DFT-PBE gives Zn3P2O8 (#15) a lattice constant a of 8.347 Å, a lattice constant b of 5.663 Å, a lattice constant c of 15.62 Å, a density of 3.586 g/cm³, a mean distance to the nearest neighbour of 1.636 Å and a β of the conventional cell of 104.4 °. Measurements on it find a = 8.14, b = 5.63, c = 15.04 Å (on the paper's own axes) and a density of 3.83 g/cm³ (monoclinic). DFT-PBE gives 2H-gold (biaxially strained by +0.8% in the (11-20) plane) a lattice constant a of 2.927 Å, a lattice constant c of 4.912 Å, a density of 18.19 g/cm³, a mean distance to the nearest neighbour of 2.871 Å, a shortest distance from Au to its first shell of neighbours of 2.871 Å and a longest distance from Au to its first shell of neighbours of 2.982 Å. Experimentally, unstrained Au (P63/mmc) has a = 2.9, c = 4.88 Å (diffraction). Experimentally, unstrained Au (ccp, Fm-3m) has a density of 19.32 g/cm³ (293 K). DFT-PBEsol predicts that purple plague (AuAl2) (Fm-3m) has a lattice constant a of 6.012 Å, a density of 7.668 g/cm³, a mean distance to the nearest neighbour of 2.603 Å, a shortest distance from Au to its first shell of neighbours of 2.603 Å and a longest distance from Au to its first shell of neighbours of 2.603 Å. In experiments on AuAl2 (Fm-3m), a = 5.99 Å (C1 (fluorite or antifluorite type)) and the density is 7.5 g/cm³ (C1). DFT-PBE gives TaVO5 (C2/m) a lattice constant a of 8.150 Å, a lattice constant b of 6.537 Å, a lattice constant c of 8.704 Å, a density of 4.512 g/cm³, a mean distance to the nearest neighbour of 1.782 Å and a β of the conventional cell of 98.08 °. DFT-PBEsol gives NaAg2 (#227) (under 2.5 GPa pressure) a lattice constant a of 7.746 Å, a density of 6.824 g/cm³, a mean distance to the nearest neighbour of 2.896 Å and a mean distance from the Ag site to its 6 nearest neighbours of 2.739 Å. Measurements on NaAg2 (Fd-3m) at ambient pressure find a = 7.943 Å (powder X-ray diffraction). PBE+D3(BJ) gives MoReS3Se (#156) a lattice constant a of 3.211 Å, a lattice constant c of 12.01 Å, a density of 7.078 g/cm³ and a mean distance to the nearest neighbour of 2.417 Å. DFT-PBE predicts that Fe3Ni2 (P4/mmm) (+1.2% biaxial strain in the (001) plane) has a lattice constant a of 2.526 Å, a lattice constant c of 18.06 Å, a density of 8.208 g/cm³, a mean distance to the nearest neighbour of 2.519 Å, a shortest distance from Ni to its first shell of neighbours of 2.514 Å and a longest distance from Ni to its first shell of neighbours of 2.526 Å. DFT-PBE gives Be15Zr6Ni8 (#225) a lattice constant a of 11.03 Å. In the lab, it shows a = 11.06 Å (G phase, Mg6Cu16Si7 type, nominal composition).